First-principles data

Q: What does PBE+D3(BJ) give for LuCuNI in P3m1?
A: The volume is 19.9 Å³ per atom.

Q: What does PBE+D3(BJ) give for rhombohedral Sb2SeTe2 in R3m?
A: The volume is 29.4 Å³ per atom.
In the lab, Sb2SeTe2 (R-3m) shows a volume of 30.32 Å³/atom (302 K, diffraction).

Task: estimate the DFT (PBE) result for a (101)-oriented surface of tetragonal Cu2BaAs2 in I4/mmm (11.8-Å-thick slab) (remark: doubtful: it includes the strain energy of another functional's geometry).
Answer: surface energy 0.52 J/m²

Task: estimate the PBE+D3(BJ) result for a sheet of InSb in P4/nmm (1 layer) (remark: doubtful: the k-mesh, or the interpolation on it, may be too coarse).
Answer: density of states within about 0.2 eV of the Fermi level 0.212 states/eV per atom

Task: estimate the r²SCAN+rVV10 result for Pt3In7 in Im-3m (remark: doubtful).
Answer: density of states within about 0.4 eV of the Fermi level 0.271 states/eV per atom

Task: estimate the DFT (PBE) result for a (100)-oriented surface of tetragonal LaSbTe in P4/nmm (6.6-Å-thick slab) (remark: doubtful).
Answer: density of states within about 0.2 eV of the Fermi level 0.909 states/eV per atom

Q: What does HSE06 hybrid DFT give for a two-dimensional (2D) nanosheet of rhombohedral BiSbTe3 in R3m (2 monolayers) (remark: doubtful)?
A: The ionization potential is 5.10 eV.

Task: estimate the revPBE result for a (010)-oriented surface of orthorhombic MoIrO5 in Amm2 (5.9-Å-thick slab).
Answer: work function 5.31 eV